DFT results

rhombohedral Sb$_{2}$Te$_{3}$
functional: SCAN
elastic constant C33: 11.1 GPa
elastic constant C44: 6.9 GPa
elastic constant C66: 22.2 GPa

rock-salt EuTe
functional: r2SCAN
elastic constant C33: 93.7 GPa
elastic constant C44: 17.2 GPa
elastic constant C66: 17.2 GPa
measured: C44 16.3 GPa (77.6 K)

orthorhombic CaSnO$_{3}$
functional: rev-vdW-DF2
elastic constant C33: 240 GPa
elastic constant C44: 70.9 GPa
elastic constant C66: 90.1 GPa

zinc-blende HgTe
functional: LDA
elastic constant C33: 58.6 GPa
elastic constant C44: 22.6 GPa
elastic constant C66: 22.6 GPa
measured: C44 20.4 GPa (single crystal, 290 K)

Mo2N (I41/amd)
functional: PBE+U
elastic constant C33: 274 GPa
elastic constant C44: 81.9 GPa
elastic constant C66: 77.6 GPa

BN (F-43m)
functional: PBE
elastic constant C33: 779 GPa
elastic constant C44: 442 GPa
elastic constant C66: 442 GPa
measured: C44 480 GPa (cubic)

altaite (PbTe)
functional: r2SCANh
elastic constant C33: 117 GPa
elastic constant C44: 15.9 GPa
elastic constant C66: 15.9 GPa
measured: C44 13.43 GPa (altaite, 298 K)

CdSb (No. 61)
functional: vdW-DF-cx
elastic constant C33: 71.5 GPa
elastic constant C44: 11.6 GPa
elastic constant C66: 19.8 GPa

mcconnellite (CuCrO$_{2}$)
functional: optB86b-vdW
elastic constant C33: 474 GPa
elastic constant C44: 31.3 GPa
elastic constant C66: 58.8 GPa
measured: C33 470 GPa (experimental value quoted from Aktas et al.)

B1 MgS
functional: PBE
elastic constant C33: 139 GPa
elastic constant C44: 54.0 GPa
elastic constant C66: 54.0 GPa

MnAl2O4 spinel (Fd-3m)
functional: revPBE
elastic constant C33: 241 GPa
elastic constant C44: 93.6 GPa
elastic constant C66: 93.6 GPa
measured: C44 124.9 GPa (single crystal, Brillouin scattering)

β-HfB$_{2}$O$_{5}$
functional: r2SCAN+rVV10
elastic constant C33: 468 GPa
elastic constant C44: 161 GPa
elastic constant C66: 138 GPa

Re$_{2}$C (No. 194)
functional: HSE06
elastic constant C33: 1068 GPa
elastic constant C44: 291 GPa
elastic constant C66: 287 GPa

alpha-MoSi$_{2}$ (No. 139)
functional: optB86b-vdW
elastic constant C33: 495 GPa
elastic constant C44: 194 GPa
elastic constant C66: 192 GPa
measured: C33 514 GPa (C11b, single crystal, 0 K values), C44 204.2 GPa, C66 193.6 GPa

rhombohedral perovskite PrAlO$_{3}$
functional: PBE
elastic constant C33: 383 GPa
elastic constant C44: 113 GPa
elastic constant C66: 110 GPa

NaVSi$_{2}$O$_{6}$ pyroxene
functional: PBE
elastic constant C33: 253 GPa
elastic constant C44: 59.1 GPa
elastic constant C66: 87.6 GPa

α-CsCl (No. 221)
functional: RPBE
elastic constant C33: 26.4 GPa
elastic constant C44: 1.3 GPa
elastic constant C66: 1.3 GPa
measured: C44 8 GPa (CsCl type, 298 K)

GGG (Gd$_{3}$Ga$_{5}$O$_{12}$)
functional: PBE+D3
elastic constant C33: 258 GPa
elastic constant C44: 81.3 GPa
elastic constant C66: 81.3 GPa
measured: C44 90.2 GPa (garnet, single crystal, 293 K, sample labelled [100])

cubic BAs (No. 216)
functional: r2SCAN+D4
elastic constant C33: 294 GPa
elastic constant C44: 160 GPa
elastic constant C66: 160 GPa
measured: C44 149 GPa (zinc blende, single crystal, 300 K, picosecond ultrasonics with literature bulk modulus)

ScAlO$_{3}$ perovskite
functional: rev-vdW-DF2
elastic constant C33: 386 GPa
elastic constant C44: 118 GPa
elastic constant C66: 156 GPa

Na2Mg(CO3)2 (R-3)
functional: B3LYP
elastic constant C33: 97.3 GPa
elastic constant C44: 20.1 GPa
elastic constant C66: 64.0 GPa

AlTi$_{4}$N$_{3}$ (No. 194)
functional: r2SCAN+D3
elastic constant C33: 408 GPa
elastic constant C44: 178 GPa
elastic constant C66: 170 GPa

Ti$_{2}$InC (No. 194)
functional: PBE
elastic constant C33: 242 GPa
elastic constant C44: 84.7 GPa
elastic constant C66: 109 GPa

rock-salt NaCl
functional: BEEF-vdW
elastic constant C33: 49.4 GPa
elastic constant C44: 13.2 GPa
elastic constant C66: 13.2 GPa
measured: C44 12.65 GPa (NaCl type, single crystal), C66 12.8 GPa (single crystal)